Relaxed structures from a DFT study of Pd on Al's site in LaAlO3 (R-3c)

They can include metastable forms and reference structures, such as a clean host or a free molecule. Learned potentials proposed many of the starting structures, and made any amorphous part.

A periodic cell (Al15La16O48Pd, charge -1, atomic moments summing to 2 μB), relaxed in r2SCAN with forces of up to 0.17 eV/Å left:
80
Lattice="-5.3688 3.0997 8.7405 -5.3688 -3.0997 -8.7405 0 -6.1993 8.7405" pbc="T T T"
La -5.381 -3.089 -5.483
Al -2.685 -1.55 -4.369
O -6.692 -2.416 -3.361
O -5.205 -4.642 -3.279
O -4.006 -2.232 -3.187
Al -5.368 -3.101 -2.186
O -6.716 -3.975 -1.173
La -5.381 -6.217 -1.083
O -5.547 -1.556 -1.093
La -8.048 -1.543 -1.079
La -2.72 -1.543 -1.084
O -4.029 -3.778 -1.021
Al -2.685 -4.65 0.001
Al -5.37 0 0.001
Pd 0 0 0.001
O -6.704 -5.588 0.964
O -2.449 -3.057 1.037
O -9.269 -1.106 1.022
O -4.054 -0.885 1.032
La -5.361 -3.106 1.073
O -4.979 -7.589 1.194
O -4.008 -5.197 1.242
O -7.775 -3.179 1.166
O -6.688 -0.676 1.177
O -1.477 -0.586 1.378
Al -5.362 -6.147 2.222
Al -8.01 -1.584 2.219
Al -2.73 -1.569 2.227
O -6.726 -7.144 3.144
O -4.04 -2.502 3.165
O -9.382 -2.444 3.232
O -8.291 0.03 3.232
La -8.094 -4.662 3.272
La -2.649 -4.652 3.282
O -5.655 -4.642 3.287
La -5.379 0.018 3.269
O -6.699 -2.164 3.404
O -1.354 -2.244 3.363
O -2.963 -0.049 3.386
O -4.032 -6.779 3.452
Al -5.37 -3.1 4.371
Al -0.001 -3.1 4.371
Al -2.685 1.55 4.371
O -4.04 -4.037 5.338
O -6.707 0.579 5.29
O -7.776 -6.151 5.356
O -9.385 -3.955 5.38
La -5.36 -6.218 5.474
O -2.449 -6.23 5.51
O -1.357 -3.756 5.511
O -5.084 -1.558 5.456
La -8.091 -1.547 5.46
La -2.646 -1.538 5.47
O -6.7 -3.698 5.576
O -4.013 0.945 5.598
Al -8.009 -4.63 6.515
Al -2.73 -4.616 6.523
Al -5.378 -0.053 6.521
O -9.262 -5.613 7.364
O -6.731 -1.003 7.501
O -5.76 1.389 7.548
O -4.051 -5.525 7.566
O -2.963 -3.021 7.577
O -6.685 -5.315 7.711
O -1.47 -5.094 7.72
O -8.29 -3.143 7.705
La -5.377 -3.095 7.668
O -4.036 -0.612 7.779
Al -2.685 -1.55 8.742
La -8.018 -4.657 9.826
La -2.692 -4.657 9.822
O -5.192 -4.644 9.835
O -6.709 -2.421 9.762
La -5.357 0.018 9.826
O -4.023 -2.225 9.915
Al -5.371 -3.099 10.929
O -6.733 -3.968 11.93
O -5.535 -1.558 12.021
O -4.047 -3.783 12.103
La -5.36 -3.11 14.227

A periodic cell (Al15La16O48Pd, charge +1), relaxed in r2SCAN with forces of up to 0.10 eV/Å left:
80
Lattice="-5.3688 3.0997 8.7405 -5.3688 -3.0997 -8.7405 0 -6.1993 8.7405" pbc="T T T"
La -5.375 -3.089 -5.438
O -5.252 -4.636 -3.283
O -6.781 -2.419 -3.27
O -4.096 -2.206 -3.274
Al -5.375 -3.092 -2.189
La -5.365 -6.123 -1.1
O -6.658 -3.978 -1.097
O -3.97 -3.768 -1.101
La -8.007 -1.59 -1.096
La -2.749 -1.563 -1.099
O -5.493 -1.548 -1.087
Al -2.692 -4.644 0.003
O -5.103 -7.693 1.121
O -6.775 -5.56 1.073
O -4.099 -5.247 1.131
O -7.896 -3.11 1.117
La -5.38 -3.095 1.107
O -2.528 -3.056 1.052
O -4.147 -0.902 1.138
O -6.829 -0.638 1.063
O -1.534 -0.529 1.131
O -9.522 -1.024 1.155
Al -5.377 -6.152 2.215
Al -8.025 -1.562 2.216
Al -2.723 -1.565 2.213
O -6.65 -7.117 3.248
O -1.247 -2.187 3.237
O -3.97 -6.816 3.309
La -2.681 -4.653 3.288
La -8.07 -4.644 3.287
O -5.566 -4.64 3.295
O -9.288 -2.463 3.322
O -3.94 -2.5 3.284
O -6.607 -2.163 3.275
O -8.218 0.013 3.259
La -5.372 0.021 3.286
O -2.859 -0.027 3.326
Al -2.692 -7.743 4.374
Al -5.376 -3.094 4.374
Al -0.007 -3.093 4.374
O -7.894 -6.162 5.421
O -1.464 -3.722 5.426
O -6.782 0.629 5.438
La -5.381 -6.207 5.46
O -2.536 -6.2 5.487
O -9.504 -4 5.51
O -4.144 -4.025 5.474
O -6.811 -3.689 5.463
La -8.069 -1.536 5.46
O -5.186 -1.547 5.451
La -2.683 -1.54 5.46
O -4.102 0.932 5.499
Al -8.028 -4.623 6.533
Al -2.725 -4.625 6.532
Al -5.374 -0.035 6.532
O -9.217 -5.659 7.617
O -6.605 -5.286 7.61
O -1.228 -5.162 7.592
La -5.375 -3.091 7.64
O -2.856 -3.078 7.63
O -6.653 -0.939 7.615
O -5.648 1.506 7.627
O -3.923 -5.549 7.685
O -8.224 -3.133 7.694
O -3.977 -0.627 7.675
Al -5.376 -6.193 8.744
Pd -0.008 -6.192 8.744
Al -2.692 -1.544 8.744
La -8.001 -4.622 9.846
O -5.259 -4.638 9.834
La -2.744 -4.599 9.845
O -6.782 -2.418 9.848
O -4.095 -2.209 9.845
La -5.387 -0.063 9.847
Al -5.378 -3.094 10.937
O -6.656 -3.981 12.021
O -3.971 -3.766 12.018
O -5.499 -1.55 12.031
Al -2.692 -4.644 13.113
La -5.378 -3.095 14.189

A periodic cell (Al15La16O48Pd, charge -3), relaxed in r2SCAN with forces of up to 0.22 eV/Å left:
80
Lattice="-5.3688 3.0997 8.7405 -5.3688 -3.0997 -8.7405 0 -6.1993 8.7405" pbc="T T T"
La -5.367 -3.095 -5.707
Al -5.364 -6.192 -4.348
Al -8.05 -1.556 -4.347
Al -2.693 -1.553 -4.348
O -5.242 -4.657 -3.262
O -6.781 -2.428 -3.258
O -4.083 -2.207 -3.26
Al -5.367 -3.102 -2.194
O -6.633 -3.993 -1.088
O -3.96 -3.741 -1.085
O -5.507 -1.555 -1.088
La -5.375 -6.257 -1.036
La -8.074 -1.519 -1.047
La -2.664 -1.517 -1.037
O -6.804 -5.568 1.054
O -4.088 -5.219 1.141
O -7.847 -3.142 1.138
La -5.369 -3.103 1.051
O -2.511 -3.108 1.054
O -4.165 -0.926 1.135
O -6.787 -0.618 1.057
O -5.148 -7.634 1.211
O -9.414 -1.029 1.219
O -1.545 -0.631 1.221
Al -5.372 -6.157 2.211
Al -8.016 -1.567 2.213
Al -2.716 -1.572 2.21
O -3.935 -2.531 3.247
O -6.662 -7.109 3.277
La -8.059 -4.668 3.255
O -5.594 -4.629 3.256
La -2.659 -4.643 3.256
O -1.251 -2.215 3.278
O -6.579 -2.137 3.256
O -8.198 0.023 3.276
La -5.378 0.021 3.259
O -3.944 -6.763 3.364
O -9.253 -2.505 3.367
O -2.906 -0.037 3.37
Al -5.367 -3.097 4.356
O -7.886 -6.165 5.415
O -4.144 -4.077 5.41
O -1.447 -3.752 5.417
O -6.825 -3.663 5.416
O -5.121 -1.551 5.412
O -6.766 0.607 5.406
La -5.356 -6.255 5.466
O -2.508 -6.206 5.508
O -9.486 -4.027 5.505
La -8.115 -1.534 5.47
La -2.635 -1.515 5.472
O -4.108 0.927 5.508
Al -7.973 -4.616 6.534
Al -2.748 -4.597 6.532
Al -5.386 -0.083 6.533
O -6.423 -5.233 7.495
O -2.984 -2.946 7.499
O -6.688 -1.139 7.485
O -3.935 -5.569 7.663
O -8.25 -3.107 7.666
La -5.364 -3.101 7.656
O -3.947 -0.597 7.674
O -8.785 -5.537 7.831
O -1.536 -4.873 7.817
O -5.817 1.077 7.826
Al -5.356 -6.181 8.721
Al -8.046 -1.569 8.717
Al -2.703 -1.54 8.72
La -8.134 -4.674 9.84
O -5.219 -4.652 9.834
La -2.621 -4.701 9.835
O -6.793 -2.456 9.834
O -4.095 -2.19 9.835
La -5.357 0.074 9.837
Al -5.369 -3.099 10.872
O -6.651 -3.987 12
O -3.963 -3.766 12.005
O -5.493 -1.551 12.002
La -5.372 -3.104 14.028
Pd -5.334 -3.132 16.509

A periodic cell (Al15La16O48Pd, charge -2, atomic moments summing to 1 μB), relaxed in r2SCAN with forces of up to 0.22 eV/Å left:
80
Lattice="-5.3688 3.0997 8.7405 -5.3688 -3.0997 -8.7405 0 -6.1993 8.7405" pbc="T T T"
La -5.385 -3.078 -5.649
Al -2.696 -1.558 -4.374
O -5.265 -4.659 -3.273
O -6.8 -2.418 -3.253
O -4.108 -2.22 -3.301
Al -5.373 -3.102 -2.209
O -6.629 -3.972 -1.085
O -3.963 -3.749 -1.108
La -8.016 -1.527 -1.086
O -5.48 -1.534 -1.111
La -2.749 -1.54 -1.055
La -5.354 -6.208 -1.048
Al -8.054 -4.634 -0.012
O -2.509 -3.09 1.03
O -6.818 -0.609 1.018
O -6.788 -5.551 1.064
O -4.082 -5.215 1.129
O -7.854 -3.139 1.133
La -5.373 -3.102 1.081
O -5.171 -7.617 1.209
O -9.453 -1.069 1.192
O -4.192 -0.933 1.151
O -1.601 -0.545 1.241
Al -5.369 -6.144 2.213
Al -8.019 -1.567 2.191
Al -2.729 -1.558 2.21
La -2.652 -4.652 3.246
O -1.222 -2.185 3.221
O -6.577 -2.118 3.244
O -8.227 0.035 3.222
O -6.666 -7.111 3.279
O -3.95 -6.766 3.347
La -8.07 -4.668 3.262
O -5.586 -4.634 3.276
O -3.91 -2.548 3.259
La -5.382 0.043 3.261
O -9.252 -2.494 3.364
O -2.934 -0.044 3.416
Al -5.366 -3.088 4.35
Al -0.008 -3.09 4.366
O -1.511 -3.717 5.325
La -5.365 -6.238 5.441
O -7.875 -6.149 5.412
O -6.837 -3.644 5.409
O -5.102 -1.54 5.396
O -6.793 0.572 5.378
O -2.529 -6.233 5.495
O -4.165 -4.066 5.463
O -9.546 -4.043 5.536
La -8.111 -1.534 5.452
La -2.639 -1.526 5.461
O -4.143 1.009 5.567
Al -7.972 -4.597 6.521
Al -2.711 -4.618 6.502
Al -5.401 -0.092 6.52
O -6.412 -5.231 7.494
O -1.285 -5.045 7.524
O -6.665 -1.183 7.474
O -2.859 -3.028 7.574
O -3.86 -5.54 7.724
O -8.256 -3.104 7.668
La -5.324 -3.113 7.653
O -3.947 -0.617 7.663
O -8.827 -5.511 7.777
O -5.931 1.057 7.781
Pd -5.249 2.921 8.311
Al -5.35 -6.17 8.734
Al -8.039 -1.565 8.705
La -2.596 -4.661 9.783
La -8.122 -4.648 9.812
O -5.226 -4.646 9.843
O -6.784 -2.444 9.842
O -4.088 -2.201 9.832
La -5.383 0.014 9.81
Al -5.362 -3.103 10.905
O -6.639 -3.97 12.034
O -3.971 -3.757 12.027
O -5.48 -1.557 12.019
Al -2.706 -4.637 13.13
La -5.405 -3.082 14.159

A periodic cell (Al15La16O48Pd, atomic moments summing to 1 μB), relaxed in r2SCAN with forces of up to 0.23 eV/Å left:
80
Lattice="-5.3688 3.0997 8.7405 -5.3688 -3.0997 -8.7405 0 -6.1993 8.7405" pbc="T T T"
La -5.379 -3.072 -5.452
Al -2.685 -1.551 -4.37
O -6.696 -2.414 -3.357
O -5.213 -4.648 -3.277
O -4.009 -2.239 -3.194
Al -5.368 -3.103 -2.187
O -6.725 -3.968 -1.175
La -5.379 -6.187 -1.077
La -8.035 -1.575 -1.107
O -5.536 -1.554 -1.093
La -2.724 -1.563 -1.096
O -4.041 -3.786 -1.016
Al -2.686 -4.649 0.001
Al -5.37 0 0.001
Pd -0.001 0 0.001
O -6.697 -5.542 0.987
O -2.443 -3.046 1.031
O -9.334 -1.038 0.975
O -4.029 -0.876 1.022
O -7.833 -3.133 1.133
La -5.368 -3.101 1.094
O -5 -7.581 1.205
O -4 -5.198 1.247
O -6.698 -0.683 1.173
O -1.392 -0.575 1.308
Al -5.359 -6.128 2.234
Al -8.027 -1.565 2.209
Al -2.711 -1.567 2.206
O -6.725 -7.097 3.178
O -4.037 -2.479 3.165
O -9.392 -2.427 3.215
O -8.294 0.036 3.215
La -8.078 -4.652 3.282
O -5.633 -4.625 3.296
La -2.66 -4.645 3.285
La -5.366 -0.002 3.269
O -2.901 -0.029 3.325
O -6.713 -2.176 3.394
O -1.356 -2.236 3.356
O -4.031 -6.774 3.461
Al -5.369 -3.1 4.372
Al -0.001 -3.101 4.371
Al -2.685 1.549 4.371
O -4.026 -4.027 5.347
O -6.708 0.575 5.281
O -7.841 -6.171 5.417
O -9.383 -3.963 5.387
O -5.106 -1.574 5.446
La -5.378 -6.199 5.473
O -2.45 -6.236 5.527
O -1.349 -3.77 5.528
La -8.076 -1.555 5.457
La -2.666 -1.547 5.459
O -6.702 -3.721 5.576
O -4.015 0.899 5.563
Al -8.027 -4.633 6.536
Al -2.712 -4.635 6.534
Al -5.38 -0.071 6.508
O -9.345 -5.624 7.435
O -6.738 -1.003 7.496
O -5.738 1.382 7.537
O -4.041 -5.519 7.569
La -5.369 -3.1 7.646
O -2.904 -3.067 7.61
O -6.71 -5.324 7.72
O -8.294 -3.154 7.712
O -1.405 -5.16 7.769
O -4.042 -0.658 7.755
Al -2.685 -1.55 8.742
La -8.01 -4.638 9.84
O -5.2 -4.645 9.835
O -6.697 -2.413 9.756
La -5.358 -0.014 9.818
La -2.703 -4.626 9.85
O -4.014 -2.234 9.916
Al -5.371 -3.097 10.929
O -6.73 -3.96 11.937
O -5.527 -1.553 12.019
O -4.045 -3.787 12.101
La -5.366 -3.123 14.197

A periodic cell (Al15La16O48Pd, charge -2, atomic moments summing to 1 μB), relaxed in r2SCAN with forces of up to 0.18 eV/Å left:
80
Lattice="-5.3688 3.0997 8.7405 -5.3688 -3.0997 -8.7405 0 -6.1993 8.7405" pbc="T T T"
La -5.36 -3.078 -5.576
Al -8.043 -1.554 -4.373
O -5.228 -4.677 -3.253
O -6.719 -2.447 -3.33
O -4.036 -2.255 -3.245
Al -5.352 -3.105 -2.192
La -5.373 -6.163 -1.102
O -6.668 -3.972 -1.121
O -3.978 -3.771 -1.056
La -8.07 -1.585 -1.057
O -5.52 -1.552 -1.117
La -2.655 -1.556 -1.047
Pd -5.374 -9.159 -0.065
Al -5.354 -0.018 -0.003
O -6.714 -5.657 0.969
O -2.462 -3.107 1.04
La -5.356 -3.116 1.086
O -9.371 -1.147 1.104
O -4.167 -0.968 1.117
O -6.779 -0.669 1.063
O -4.044 -5.216 1.192
O -7.797 -3.212 1.175
O -1.608 -0.599 1.171
O -4.884 -7.651 1.5
Al -8.01 -1.586 2.208
Al -2.718 -1.576 2.204
Al -5.34 -6.132 2.268
O -6.697 -7.115 3.214
O -5.659 -4.597 3.238
O -3.925 -2.54 3.249
O -1.227 -2.169 3.243
O -8.262 0.059 3.206
La -8.104 -4.689 3.277
La -2.613 -4.658 3.275
O -9.27 -2.47 3.336
O -6.603 -2.1 3.319
La -5.37 0.036 3.26
O -2.913 -0.038 3.343
O -3.966 -6.635 3.556
Al -5.365 -3.109 4.358
O -6.734 0.519 5.293
O -7.79 -6.16 5.355
O -4.136 -4.118 5.405
O -1.476 -3.716 5.351
La -8.091 -1.545 5.438
La -2.631 -1.531 5.439
La -5.357 -6.253 5.495
O -9.495 -4.04 5.457
O -6.794 -3.668 5.482
O -5.078 -1.598 5.453
O -4.034 0.913 5.542
O -2.406 -6.279 5.589
Al -7.997 -4.645 6.506
Al -2.726 -4.618 6.5
Al -5.374 -0.113 6.5
O -9.094 -5.694 7.458
O -2.946 -3.007 7.525
O -6.704 -1.097 7.502
O -6.548 -5.266 7.616
O -1.356 -4.943 7.591
O -5.739 1.248 7.557
O -3.925 -5.559 7.679
O -8.291 -3.172 7.693
La -5.362 -3.115 7.657
O -3.978 -0.638 7.73
Al -8.046 -1.588 8.733
Al -2.679 -1.578 8.732
La -8.042 -4.697 9.786
La -2.657 -4.667 9.796
O -6.738 -2.477 9.783
La -5.359 0.024 9.769
O -5.198 -4.684 9.866
O -4.039 -2.262 9.861
Al -5.365 -3.108 10.93
O -6.688 -3.965 11.983
O -5.488 -1.536 11.976
O -4.01 -3.778 12.075
Al -8.041 -4.64 13.124
Al -5.364 -0.008 13.09
La -5.336 -3.155 14.33

A periodic cell (Al15La16O48Pd, charge -2, atomic moments summing to 1 μB), relaxed in r2SCAN with forces of up to 0.19 eV/Å left:
80
Lattice="-5.3688 3.0997 8.7405 -5.3688 -3.0997 -8.7405 0 -6.1993 8.7405" pbc="T T T"
La -5.429 -3.126 -5.48
O -5.363 -4.575 -3.413
O -4.08 -2.226 -3.267
O -6.766 -2.295 -3.217
Al -5.364 -3.111 -2.204
O -3.994 -3.948 -1.195
La -5.412 -6.229 -1.127
O -6.668 -4.009 -1.148
La -8.043 -1.593 -1.144
La -2.575 -1.474 -1.06
O -5.421 -1.647 -1.001
Al -5.411 -0.012 -0.022
O -5.263 -7.395 0.889
O -8.058 -3.031 0.942
O -2.615 -3.003 0.911
La -5.359 -3.107 1.032
O -6.917 -0.615 1.017
O -6.774 -5.332 1.183
O -4.054 -5.169 1.201
O -4.26 -0.827 1.245
O -1.668 -0.596 1.159
O -9.586 -1.026 1.636
Al -5.36 -6.157 2.191
Al -8.019 -1.613 2.244
Al -2.746 -1.582 2.198
O -6.663 -7.212 3.115
O -3.972 -7.068 3.147
O -6.543 -2.374 3.065
O -1.217 -2.357 3.127
La -8.05 -4.685 3.21
La -2.642 -4.683 3.242
O -3.905 -2.577 3.26
La -5.388 0.041 3.25
O -9.168 -2.599 3.437
O -5.431 -4.792 3.457
O -2.805 -0.15 3.464
O -7.975 -0.125 3.451
Al -5.372 -3.103 4.345
Al -8.059 1.53 4.364
O -7.809 -6.053 5.11
O -5.311 -1.418 5.242
O -2.76 -6.103 5.263
O -1.482 -3.71 5.387
La -2.688 -1.56 5.448
La -5.349 -6.256 5.458
O -6.812 -3.608 5.463
La -8.097 -1.524 5.473
O -4.074 0.973 5.485
O -9.531 -3.866 5.613
O -4.161 -3.83 5.601
O -6.777 0.847 5.578
Al -7.991 -4.638 6.444
Al -2.748 -4.637 6.497
Al -5.372 -0.049 6.509
O -9.117 -5.809 7.141
O -1.41 -5.433 7.378
O -6.573 -5.412 7.457
O -6.681 -1.049 7.539
O -3.96 -0.879 7.474
O -3.977 -5.588 7.652
O -2.715 -3.184 7.749
La -5.378 -3.127 7.662
O -8.17 -3.273 7.816
O -5.452 1.241 7.781
Pd -10.397 -6.166 8.744
Al -8.065 -1.564 8.726
Al -2.7 -1.557 8.714
O -5.373 -4.588 9.703
La -2.628 -4.687 9.764
La -8.085 -4.649 9.847
O -4.108 -2.207 9.814
La -5.36 0.03 9.829
O -6.779 -2.319 9.905
Al -5.366 -3.115 10.906
O -3.967 -3.937 11.869
O -6.669 -4.009 11.974
O -5.399 -1.66 12.123
Al -2.681 -4.651 13.057
Al -5.351 -0.027 13.104
La -5.386 -3.095 14.253

A periodic cell (Al15La16O48Pd, charge -2, atomic moments summing to 1 μB), relaxed in r2SCAN with forces of up to 0.16 eV/Å left:
80
Lattice="-5.3688 3.0997 8.7405 -5.3688 -3.0997 -8.7405 0 -6.1993 8.7405" pbc="T T T"
La -5.385 -3.063 -5.528
Al -2.685 -1.55 -4.369
O -6.683 -2.41 -3.366
O -5.218 -4.646 -3.277
O -3.995 -2.243 -3.186
Al -5.362 -3.103 -2.188
O -6.719 -3.963 -1.17
O -5.546 -1.553 -1.096
La -8.065 -1.533 -1.077
La -2.689 -1.528 -1.075
La -5.386 -6.264 -1.047
O -4.029 -3.781 -1.021
Al -2.686 -4.65 0.001
Al -5.37 0 0.001
Pd 0 0 0.001
O -6.704 -5.578 0.963
O -2.417 -3.036 1.009
O -9.233 -1.132 1.003
O -4.047 -0.876 1.027
La -5.362 -3.094 1.055
O -7.77 -3.195 1.182
O -6.671 -0.692 1.182
O -4.912 -7.471 1.277
O -3.998 -5.112 1.282
O -1.485 -0.582 1.412
Al -8.007 -1.588 2.221
Al -2.732 -1.571 2.231
Al -5.354 -6.091 2.26
O -6.737 -7.131 3.147
O -4.05 -2.508 3.142
O -9.394 -2.429 3.227
La -5.376 0.024 3.248
O -8.322 0.054 3.197
La -8.123 -4.665 3.268
O -5.692 -4.618 3.299
La -2.623 -4.646 3.285
O -1.37 -2.259 3.373
O -6.711 -2.148 3.424
O -2.966 -0.052 3.396
O -4.031 -6.718 3.524
Al -5.37 -3.1 4.371
Al 0 -3.1 4.371
Al -2.685 1.55 4.371
O -6.709 0.518 5.218
O -7.772 -6.147 5.346
O -4.027 -4.052 5.319
O -9.369 -3.942 5.369
O -5.049 -1.582 5.443
O -2.417 -6.254 5.545
La -5.363 -6.223 5.494
O -1.345 -3.771 5.516
La -8.117 -1.553 5.457
La -2.618 -1.535 5.474
O -6.689 -3.692 5.6
O -4.003 0.931 5.596
Al -8.007 -4.628 6.511
Al -2.732 -4.612 6.521
Al -5.385 -0.109 6.483
O -9.253 -5.618 7.331
O -6.742 -1.087 7.46
O -5.828 1.272 7.465
O -4.068 -5.508 7.56
O -2.967 -3.005 7.56
O -6.692 -5.324 7.716
O -1.506 -5.068 7.74
O -8.322 -3.163 7.733
La -5.376 -3.107 7.686
O -4.036 -0.622 7.779
Al -2.685 -1.55 8.742
La -8.051 -4.671 9.818
La -2.674 -4.667 9.82
O -5.193 -4.647 9.839
O -6.71 -2.418 9.763
La -5.352 0.065 9.789
O -4.02 -2.237 9.912
Al -5.377 -3.096 10.93
O -6.745 -3.956 11.928
O -5.522 -1.555 12.019
O -4.056 -3.79 12.109
La -5.355 -3.137 14.273

A periodic cell (Al39La40O120Pd, charge -1, atomic moments summing to 1.9 μB), relaxed in r2SCAN:
200
Lattice="-2.6844 -4.6495 13.1107 8.0532 7.7492 8.7405 -13.4219 1.5498 4.3702" pbc="T T T"
Pd 0 0 0
La -0.009 -0.004 3.24
O -1.295 2.163 3.236
La -5.383 0.005 3.281
O -2.944 -0.039 3.372
O 1.403 2.535 3.385
Al -2.692 1.549 4.376
Al -8.036 1.553 4.372
O -6.752 0.641 5.434
O -1.391 0.65 5.434
O -2.492 3.117 5.445
La -2.672 -1.546 5.468
O -9.419 0.907 5.498
O 1.293 0.907 5.5
O -4.085 0.963 5.529
O -7.858 3.1 5.474
La -5.363 3.104 5.467
La 0.002 3.091 5.466
O 2.888 3.083 5.499
Al -5.362 0.009 6.556
Al -0.001 0 6.55
Al -2.684 4.65 6.556
Al 2.684 4.644 6.557
O -6.645 -0.922 7.614
O -1.29 -0.901 7.61
O -10.933 1.567 7.635
La -2.684 1.552 7.644
O -9.341 3.742 7.619
O -3.971 3.717 7.6
O 1.395 3.738 7.622
O -9.313 -0.604 7.71
O -3.958 -0.621 7.657
O -0.174 1.549 7.652
La -8.049 1.563 7.651
O -5.57 1.551 7.664
O -6.655 4.027 7.686
O -1.29 4.005 7.676
O 4.079 4.028 7.692
La 5.347 6.205 7.661
Al -8.053 -1.55 8.741
Al -2.688 -1.54 8.734
Al -10.74 3.104 8.747
Al -5.364 3.101 8.739
Al -0.002 3.099 8.74
O -1.393 -2.44 9.785
O -4.121 -2.155 9.806
O -13.248 0 9.832
La -10.749 0.001 9.837
La -5.362 0.012 9.83
O -2.505 0.007 9.832
La -0.007 0.009 9.833
O -9.447 2.167 9.79
O -4.08 2.183 9.799
O 1.285 2.193 9.808
La -8.062 4.643 9.834
O -5.138 4.64 9.816
O 0.171 4.649 9.829
La 2.673 4.642 9.831
La -2.664 4.65 9.835
O -1.401 6.837 9.809
O 3.91 6.814 9.827
O -7.843 -0.007 9.851
O -6.768 2.48 9.875
O -1.397 2.461 9.858
O 1.264 7.112 9.852
O 6.492 7.164 10.024
Al -5.42 -3.061 10.888
Al 2.684 1.55 10.926
Al -8.058 1.551 10.931
Al -2.683 1.552 10.924
Al -5.377 6.145 10.888
Al -0.002 6.199 10.925
Al 5.316 6.174 10.969
O -6.667 5.186 11.943
O -5.705 7.587 11.928
O -4.078 -3.531 11.999
O -10.934 -1.564 12.036
La -8.078 -1.549 12.018
O -5.637 -1.478 11.961
La -2.689 -1.548 12.033
O -0.197 -1.55 12.033
O -9.348 0.618 11.979
O -3.971 0.645 11.991
O 1.402 0.62 11.973
O -12.027 0.908 12.043
O -1.278 0.925 12.045
La -10.751 3.097 12.021
O -8.291 3.085 12.031
La -5.365 3.093 12.021
O -2.864 3.102 12.008
La 0 3.098 12.022
O 2.49 3.082 12.037
O 4.074 5.236 11.981
O -1.278 5.281 11.989
O 1.402 5.554 12.039
La -2.68 7.746 12.032
O -0.169 7.747 12.021
O -6.666 0.963 12.073
O -3.959 5.566 12.062
Al -10.74 0.005 13.11
Al -5.385 0.01 13.106
Al 0.007 0.009 13.115
Al -8.061 4.64 13.107
Al -2.668 4.64 13.116
Al 2.687 4.644 13.111
O -1.387 3.687 14.149
O -7.884 -3.097 14.2
La -5.373 -3.097 14.189
O -9.455 -0.905 14.183
O -4.094 -0.916 14.159
O -12.127 -0.586 14.241
O -6.775 -0.632 14.233
O -5.189 1.548 14.213
O -10.543 1.567 14.185
La -8.052 1.552 14.199
La -2.689 1.557 14.2
O 0.238 1.564 14.191
La 2.698 1.553 14.201
O -6.775 3.726 14.177
O 3.974 3.742 14.179
O -9.455 4.029 14.249
O -4.082 4.005 14.23
O 1.295 4.032 14.243
O -7.856 6.2 14.188
La -5.364 6.198 14.189
La 0.025 6.198 14.203
O 2.881 6.213 14.186
O -3.975 8.18 14.222
O -2.348 -2.937 14.294
O -1.386 -0.535 14.278
O -2.416 6.127 14.26
Al -13.369 -1.525 15.252
Al -8.052 -1.549 15.297
Al -2.676 -1.495 15.334
Al -5.37 3.097 15.297
Al 0.005 3.099 15.291
Al -2.633 7.711 15.334
O -14.545 -2.514 16.198
O -1.285 2.169 16.346
O -9.318 -2.462 16.37
O -11.963 -2.165 16.395
O -6.652 -2.187 16.412
La -10.726 0.007 16.391
O -8.224 0 16.393
La -5.388 -0.001 16.387
O -2.915 0.01 16.405
La 0.009 0.007 16.387
O -6.656 2.188 16.363
O -9.338 2.456 16.413
O -3.973 2.466 16.422
O 1.394 2.483 16.432
La -8.046 4.64 16.389
O -5.548 4.643 16.389
La -2.691 4.638 16.392
La 2.697 4.648 16.385
O 5.195 4.65 16.389
O -0.21 4.657 16.371
O -3.931 6.805 16.416
O -6.66 7.09 16.437
Al -2.689 1.548 17.482
Al 2.687 1.546 17.475
Al -8.051 1.55 17.481
Al -5.365 6.19 17.488
O -12.132 0.621 18.53
O -6.763 0.645 18.545
O -1.397 0.623 18.535
O 1.261 5.253 18.511
La -13.4 -1.555 18.56
O -9.447 0.912 18.599
O -4.083 0.932 18.622
O 1.288 0.907 18.602
O -7.88 3.101 18.57
La -5.37 3.099 18.577
O -2.483 3.098 18.558
La -0.004 3.085 18.57
O 2.88 3.083 18.586
O -4.095 5.27 18.565
O -6.763 5.551 18.611
O -1.408 5.572 18.608
Al -10.737 0.005 19.664
Al -8.052 4.65 19.671
Al -2.691 4.641 19.666
O -0.195 1.549 20.748
O -10.941 1.566 20.722
O -9.346 3.743 20.722
O -3.968 3.687 20.693
O 1.366 3.742 20.723
O -5.561 1.533 20.776
La -2.69 1.545 20.755
La -8.056 1.558 20.756
O -6.662 4 20.788
O -1.302 4.008 20.788
La -5.381 6.196 20.753
Al -5.361 3.101 21.845
Al -0.017 3.096 21.85
O -9.456 2.115 22.837
O -5.109 4.689 22.85
La -2.67 4.645 22.942
O -6.758 2.487 22.986
La -8.044 4.654 22.981
